Ga<sub>2</sub>Te<sub>2</sub>ClI [P2/m], 2D sheet, N = 3 layers by PBE+D3(BJ) (remark: doubtful) => electron affinity χ 4.48 eV
galena (PbS) [Fm-3m] by revTPSS => mean atomic volume 26.4 Å³ per atom; vs experiment: volume = 25.98 Å³/atom (200 K, diffraction)
Ge<sub>3</sub>SnSi<sub>2</sub>N<sub>8</sub> [R-3m] by DFT-PBEsol => formation energy per atom -0.30 eV per atom
CoTiSi [P-62m], (10-10) surface plane, 5.2 Å thin film by DFT-r2SCAN => work function φ 3.77 eV
AgCuAl [C2/m], (100) surface, 19.7 Å film by DFT-PBEsol => mean nearest-neighbour (NN) spacing 2.627 Å, extent of the slab's atomic coordinates along the surface normal 17.82 Å, shortest interatomic distance 2.537 Å
tetragonal ZrO<sub>2</sub>, (100) surface plane, 9.0 Å thin film by DFT-PBE => ionization potential 5.09 eV
ZrZnO<sub>3</sub> [R3c], (11-20) surface plane, 5.3 Å thin film by revPBE (remark: doubtful: it includes the strain energy of another functional's geometry) => surface energy γ 1.14 J/m^2
BaSrTiO4 [I4mm] by DFT-PBEsol => G<sub>H</sub> 63.72 GPa, E<sub>VRH</sub> 163.2 GPa, single-crystal elastic constant C11 235.4 GPa, single-crystal elastic constant C12 75.25 GPa, single-crystal elastic constant C13 74.39 GPa
NiPtW [Imm2] by DFT-PBEsol => unit cell dimension a 2.715 Å, b-axis lattice constant 3.759 Å, c-axis length 7.992 Å, theoretical density 17.82 g/cc, mean nearest-neighbour (NN) spacing 2.625 Å, shortest interatomic distance 2.617 Å
GaPt<sub>2</sub>Sb [Pmn2<sub>1</sub>], (100) surface plane, 5.7 Å thin film by DFT-PBEsol => work function φ 4.82 eV
Si<sub>2</sub>GeSn [P-4m2], neutral Sn on the Si site (Sn<sub>Si</sub>), biaxially strained by +2.4% in the (001) plane, supercell of 32 atoms, pure-element chemical potentials by MACE-MPA-0 (machine-learned potential) => defect formation enthalpy ΔH<sub>f</sub> 0.11 eV
CrVBr<sub>6</sub>, 2D sheet by DFT-PBEsol => mean nearest-neighbour (NN) spacing 2.484 Å, thickness d from the bottommost to the topmost atom 2.862 Å, unit cell dimension a 6.334 Å, mean separation ⟨d⟩ between bromine and its 2 closest neighbors 2.492 Å
AsGaSe<sub>2</sub>Te [Cm], 2D sheet, 1 layer thick by rev-vdW-DF2 => mean nearest-neighbour (NN) spacing 2.641 Å, thickness d from the bottommost to the topmost atom 6.497 Å, unit cell dimension a 3.833 Å, b-axis lattice constant 6.664 Å
NiCoHfSi<sub>2</sub> [C2/m] by DFT-r2SCAN => mean density of states in a window of roughly ±0.2 eV centred on E<sub>F</sub> 0.677 states/eV per atom
Sr2ZrTiO6 [I4/m], (100) surface, 5.6 Å film by DFT-PBEsol => surface energy γ 1.00 J/m^2
Al<sub>6</sub>As<sub>5</sub>Sb [P3m1], substitutional Ge on the As site (Ge<sub>As</sub>) (site 2 of 5), 20% Ge substitution by DFT-r2SCAN (remark: doubtful) => net μ<sub>spin</sub> per cell 0.159 μ_B, highest spin moment of any atom 0.052 μ_B
Nb<sub>2</sub>TaN<sub>3</sub> [P-6m2], neutral C in an interstitial position (C<sub>i</sub>), 24-atom supercell, elemental reference states by MACE-MPA-0 (machine-learned potential) => defect formation enthalpy ΔH<sub>f</sub> 4.46 eV
Bi<sub>2</sub>O<sub>2</sub>Se [I4/mmm], (101) surface plane, 11.1 Å thin film by WC => electron affinity χ 3.29 eV
WMo<sub>3</sub>S<sub>8</sub>, 2D sheet by DFT-PBE (remark: doubtful: it includes the strain energy of another functional's geometry) => formation energy per atom -0.88 eV per atom
CaCu5-type Cu<sub>5</sub>La by DFT-r2SCAN => mean density of states in a window of roughly ±0.4 eV centred on E<sub>F</sub> 0.570 states/eV per atom
Zn<sub>4</sub>CdMg<sub>3</sub>O<sub>8</sub> [Pm], neutral Mg vacancy (V<sub>Mg</sub>) (site 2 of 3), 32-atom supercell, elemental reference states by DFT-PBE => defect formation enthalpy ΔH<sub>f</sub> 7.95 eV
Cu<sub>4</sub>SrAs<sub>2</sub> [R-3m], substitutional Y on the Sr site (Y<sub>Sr</sub>), 1 in every 4 substituted by PET-MAD-S 1.6 (machine-learned potential) => energy of substitution -0.20 eV
ZrHfN<sub>2</sub> [C2/m], (010) surface plane, 6.5 Å thin film by PW91 => work function φ 2.78 eV
GaIn<sub>3</sub>Se<sub>3</sub>S [P3m1], neutral Se on the S site (Se<sub>S</sub>), 32-atom supercell, elemental reference states by PBE+D3(BJ) => defect formation enthalpy ΔH<sub>f</sub> 0.25 eV